Computed values

| Formula | Symmetry | Case | experimental value | Functional | Remark | Result |
|---|---|---|---|---|---|---|
| cubic WCd6 | Fm-3m | - | - | DFT-PBEsol | without LO-TO splitting | ω_max(Γ) 188 cm⁻¹ |
| Ta3Ti5 | R32 | on the lattice of Ta3W5 | - | DFT (r2SCAN) | - | D(E) averaged from about 0.2 eV below to about 0.2 eV above E_F 1.373 states/eV per atom |
| CoCu7 | P2/m | on the lattice of AgCu7 | - | DFT (r2SCAN) | - | computed band gap E_g 0.00 eV |
| rhombohedral Cd2AlBiO6 | R3 | - | - | hybrid DFT (HSE06) | - | mass density 7.910 g/cm³; mean nearest-neighbour (NN) spacing 2.004 Å; lattice parameter a 5.444 Å; lattice constant c 13.66 Å; Al-site bond length averaged over the 6 nearest neighbours 1.940 Å |
| trigonal Mg2Cd6S5Se3 | P3m1 | at the lattice parameters of Mg2Zn6S5Se3 | - | hybrid DFT (HSE06) | - | computed E_g (direct) 2.176 eV |
| tetragonal Pd5PbAs | P4/mmm | under biaxial strain of -2.4% in the (001) plane | - | OFR2 | doubtful | D(E) averaged from about 0.2 eV below to about 0.2 eV above E_F 0.342 states/eV per atom |
| B2 PdAl | - | - | - | PET-OMAD-S (machine-learned potential) | - | isotropic shear modulus μ (Hill approximation) 53.38 GPa; E_Hill 143.5 GPa; C11 190.7 GPa; C12 134.9 GPa; C44 82.28 GPa; ν_VRH 0.344 |
| rhombohedral FePd | R-3m | - | - | SevenNet-l3i5 (machine-learned potential) | - | bulk modulus B_0 186 GPa |
| rhombohedral Co4CuAl3 | R-3m | at the lattice parameters of Rh4CuAl3 | - | BLYP | - | D(E) averaged from about 0.2 eV below to about 0.2 eV above E_F 0.820 states/eV per atom |
| MnFe3Co2Ni2 | Amm2 | at 20 GPa | - | DFT-PBEsol | - | magnetic moment 1.01 μB per atom |
| tetragonal Y2Zn2Pb | P4/mbm | - | - | r2SCAN-L | doubtful: it includes the strain energy of another functional's geometry | formation enthalpy -0.45 eV/atom |
| tetragonal Ti2Ir2Co2ZnGa | P-4m2 | - | - | DFT-PBEsol | - | polycrystalline shear wave velocity 2.143 km/s; Debye temperature derived from elastic moduli 306.1 K |
| tetragonal YbNbO4 | I41/amd | - | - | DFT-PBEsol | without LO-TO splitting | ω_max(Γ) 913 cm⁻¹ |
| rhombohedral CdZn3O4 | R-3m | - | - | DFT-PBEsol | - | 193 nm extinction coefficient 0.853 |
| Ba3In2O6 | I4/mmm | - | - | optB88-vdW | - | m_e* 0.30 m_e |
| hexagonal CrV2WN4 | P-6m2 | +3% uniaxial strain parallel to [0001] | - | DFT (r2SCAN) | - | D(E) averaged from about 0.2 eV below to about 0.2 eV above E_F 0.578 states/eV per atom; E_strain 18.85 meV/atom; longitudinal stress in uniaxial tension (+) or compression (−) 22.60 GPa |
| WNi4 | I4/m | -3% biaxial strain in the (110) plane | - | AM05 | - | computed band gap E_g 0.00 eV |
| monoclinic C2H6Zn | P21/c | - | b = 7.497 Å (single crystal, 150 K, single-crystal X-ray diffraction, on the paper's own axes) | HSE06+D3 | - | b 6.827 Å; mass density 1.768 g/cm³; mean nearest-neighbour (NN) spacing 1.187 Å; angle between the a and c axes of the conventional cell 119.4 deg; shortest C–neighbor distance in the first coordination shell 1.093 Å; maximum first-shell C–neighbour separation r_max 1.094 Å |
| orthorhombic IF5 | Cmc21 | +3% equibiaxial strain in (001), other strain components zero | - | DD-r2SCANH | - | computed band gap E_g 9.80 eV |
| monoclinic VNi2Te6 | C2/m | 3 GPa | - | HSE12s | - | computed band gap E_g 0.00 eV |
| rhombohedral Fe7Cr6 | R-3m | +2% equibiaxial strain in (0001), other strain components zero | - | SevenNet-0 (machine-learned potential) | - | E_strain 11.30 meV/atom; mean biaxial stress (tension positive) 7.531 GPa |
| trigonal Hf3ZrO2Te2 | P3m1 | - | - | DFT (r2SCAN) | - | bulk modulus B_0 127 GPa |
| monoclinic Y4Si5Ge | C2/m | +1% uniaxial strain parallel to [001] | - | MACE-MPA-0 (machine-learned potential) | - | E_strain 0.707 meV/atom; longitudinal stress in uniaxial tension (+) or compression (−) 1.103 GPa |
| rhombohedral CaTl2Se2O8 | R-3m | - | - | hybrid DFT (HSE06) | - | computed band gap E_g 5.47 eV |